## NaBeCl3 (P-1)
r2SCAN0 results
mean atomic volume: 24 A^3/atom

## KCaBi (F-43m)
DFT (r2SCAN) results
mean atomic volume: 38 A^3/atom

## ThCoNi4 (P-6m2)
DFT (r2SCAN) results
mean atomic volume: 14 A^3/atom

## Rb3ScNb2O8 (P-3m1)
r2SCAN+rVV10 results
mean atomic volume: 17 A^3/atom

## NpF4 (I422)
DFT (r2SCAN) results
mean atomic volume: 14 A^3/atom

## SrRhIrSi2 (I-4m2)
DFT (r2SCAN) results
mean atomic volume: 18 A^3/atom

## BeSiP (R-3m)
DFT (r2SCAN) results
mean atomic volume: 17 A^3/atom

## NaB3O5 (Pc)
DFT-PBE results
mean atomic volume: 11 A^3/atom
observed: NaB3O5 (P21/c): volume = 11.12 Å³/atom (diffraction)

## K2SnSeS (Pnma)
DFT (r2SCAN) results
mean atomic volume: 33 A^3/atom

## Na5Ni2O7 (C2/m)
r2SCAN+U results
mean atomic volume: 14 A^3/atom

## CrPO4 (I41md)
r2SCAN+U results
mean atomic volume: 9 A^3/atom
observed: CrPO4 (Imma): volume = 11.74 Å³/atom (diffraction)

## Pb5Hg2Br10 (Amm2)
r2SCAN+rVV10 results
mean atomic volume: 31 A^3/atom